When unstrained TiBaO3 (R3m) is measured, the volume is 12.84 Å³/atom (diffraction). At the PET-OMat-S (machine-learned potential) level, rhombohedral TiBaO3 (-3% uniaxial deformation along [0001]) shows a cell volume per atom of 13.2 A^3/atom.

At the PBE+D3(BJ) level, GeHf3O8 (#12) shows a cell volume per atom of 11.9 A^3/atom.

Measurements on Zr2Ag (I4/mmm) find a volume of 21.08 Å³/atom (diffraction). According to DFT-PBEsol, Zr2Ag (I4/mmm) has a cell volume per atom of 20.5 A^3/atom.

According to DFT-PBEsol, In2GeSiO7 (#8) has a cell volume per atom of 12.5 A^3/atom.

In the lab, InCuTe2 (I-42d) shows a volume of 29.33 Å³/atom (diffraction). According to r2SCAN+SOC, InCuTe2 (#166) has a cell volume per atom of 24.9 A^3/atom.

At the PBE+U level, RuMn3Gd2 (#40) shows a cell volume per atom of 18.0 A^3/atom.

At the rev-vdW-DF2 level, Pt4SSeTe6 (Pm) shows a cell volume per atom of 24.0 A^3/atom.

Experimentally, unstrained Rh (Fm-3m) has a volume of 13.75 Å³/atom (diffraction). At the PET-OMat-S (machine-learned potential) level, hexagonal close-packed Rh (+1.6% uniaxial deformation along [11-20]) shows a cell volume per atom of 14.2 A^3/atom.

According to DFT-PBEsol, SnSi5 (#156) has a cell volume per atom of 22.2 A^3/atom.

At the DFT (LDA) level, ZrCo2Si2 (#139) (-0.75% uniaxial deformation along [110]) shows a cell volume per atom of 12.8 A^3/atom.

According to DFT-PBE, BiAlCo2 (#4) (-1% uniaxial deformation along [010]) has a cell volume per atom of 15.1 A^3/atom.

According to PET-MAD-S 1.6 (machine-learned potential), NbHfN2 (#187) (P = 10 GPa) has a cell volume per atom of 10.7 A^3/atom.

According to MACE-MPA-0 (machine-learned potential), Co5Fe3 (#25) (+0.75% uniaxial deformation along [001]) has a cell volume per atom of 11.5 A^3/atom.

According to PET-OMat-S (machine-learned potential), Pb3HgTe4 (R-3m) has a cell volume per atom of 33.8 A^3/atom.

Experimentally, RuSrO3 (Pnma) has a volume of 12.08 Å³/atom (diffraction). According to vdW-DF-C09, RuSrO3 (#63) has a cell volume per atom of 12.0 A^3/atom.

When unstrained SiC (27-layer polytype, R3m) is measured, the volume is 10.34 Å³/atom (diffraction). According to DFT-r2SCAN, 27R-SiC (ε_biax = +3% in the (0001) plane) has a cell volume per atom of 10.9 A^3/atom.

When S (Fddd) is measured, the volume is 25.76 Å³/atom (298 K, diffraction). According to DFT-PBEsol, S (#154) has a cell volume per atom of 24.9 A^3/atom.

According to MACE-MPA-0 (machine-learned potential), CSi9 (#119) has a cell volume per atom of 18.1 A^3/atom.

According to DFT-r2SCAN, ordered ZnSe0.5Te0.5 (#160) (+1% uniaxial deformation along [0001]) has a cell volume per atom of 25.7 A^3/atom.

At the DFT-PBE level, ordered MgS0.5Se0.5 (#115) (ε_biax = +2% in the (001) plane) shows a cell volume per atom of 25.8 A^3/atom.

In experiments on Se (P3121), the volume is 27.26 Å³/atom (diffraction). According to PET-OMAD-S+D3(BJ) (machine-learned potential), Se (P3121) has a cell volume per atom of 22.4 A^3/atom.

According to SevenNet-l3i5 (machine-learned potential), Li2NiAlO4 (C2/m) (-1.5% biaxial strain in the (001) plane) has a cell volume per atom of 8.3 A^3/atom.

According to DFT-PBE, ordered Si1.5Ge0.5C (#44) has a cell volume per atom of 13.4 A^3/atom.

According to DFT-PBEsol, NiCo4Ge10 (#139) has a cell volume per atom of 14.6 A^3/atom.

At the rVV10 level, ReSnS2Se2 (#8) shows a cell volume per atom of 23.5 A^3/atom.

According to SevenNet-0 (machine-learned potential), Cu2AgPt (#10) has a cell volume per atom of 14.5 A^3/atom.

According to PET-OMat-S (machine-learned potential), Fe3Mn (#25) has a cell volume per atom of 10.2 A^3/atom.

At the DFT-PBE level, ordered In1.5Al0.5O3 (#146) shows a cell volume per atom of 12.0 A^3/atom.

In the lab, Ag2S (P21/c) shows a volume of 17.97 Å³/atom (diffraction). According to DFT-PBEsol, Ag2S (#225) has a cell volume per atom of 18.9 A^3/atom.

Experimentally, AlCuCl4 (Pna21) at ambient pressure has a volume of 25.06 Å³/atom (293 K, diffraction). According to PBE+D3, AlCuCl4 (#65) (P = 6 GPa) has a cell volume per atom of 18.3 A^3/atom.

In experiments on AlF3 (R-3c), the volume is 10.90 Å³/atom (diffraction). At the DFT-PBE level, rhombohedral AlF3 shows a cell volume per atom of 11.6 A^3/atom.

According to DFT-PBEsol, D022 NbAl3 (I4/mmm) (+2.25% biaxial strain in the (001) plane) has a cell volume per atom of 16.3 A^3/atom.